Computed values

Calculations on monoclinic ordered NiGe0.25Si0.75 in Pm with GFN1-xTB (tight binding) (remark: doubtful: it relaxed to a cell whose proportions differ from the given one's by over 8%) yield a lowest optical phonon frequency at Γ (imaginary shown as negative) of 77.13 cm⁻¹.

With r2SCAN meta-GGA, we obtain for cubic Laves phase LaAl2 (at 6 GPa) a lowest optical phonon frequency at Γ (imaginary shown as negative) of 116.6 cm⁻¹.

Calculations on orthorhombic C4 Nb2 Ru1 W1 in Pmm2 with MACE-MPA-0 (machine-learned potential) yield a lowest optical phonon frequency at Γ (imaginary shown as negative) of 72.16 cm⁻¹.

Calculations on cubic ordered Zn0.5Cd0.5Co2O4 in F-43m with CHGNet 0.3.0 (machine-learned potential) yield a lowest optical phonon frequency at Γ (imaginary shown as negative) of 92.55 cm⁻¹.

Calculations on trigonal Ba3 Hf2 O9 Zr1 in P-3m1 with DFT (PBEsol) yield a lowest optical phonon frequency at Γ (imaginary shown as negative) of 84.52 cm⁻¹.

Calculations on trigonal Li2 N2 Th1 in P-3 with r2SCAN meta-GGA yield a lowest optical phonon frequency at Γ (imaginary shown as negative) of 24.64 cm⁻¹, a one-third of the trace of the high-frequency dielectric tensor of 6.314, an orientationally averaged refractive index in the long-wavelength limit of 2.513 and a birefringence n_∥ − n_⊥ relative to the optic axis of -0.373.

With DFT (PBEsol), we obtain for rutile GeO2 in P42/mnm (at 2.5 GPa) a lowest optical phonon frequency at Γ (imaginary shown as negative) of 146.9 cm⁻¹, a one-third of the trace of the high-frequency dielectric tensor of 4.349 and an orientationally averaged refractive index in the long-wavelength limit of 2.086. In the lab, GeO2 (P42/mnm) at ambient pressure shows an electronic permittivity of 4.4 (along c). In the lab, GeO2 (tetragonal, rutile, P42/mnm) at ambient pressure shows a refractive index of 2.05.

Calculations on a 2D form of S2 V1 (+0.75% uniaxial strain in its plane, at right angles to a shortest lattice vector) with r2SCAN meta-GGA yield a lowest optical phonon frequency at Γ (imaginary shown as negative) of 204.9 cm⁻¹.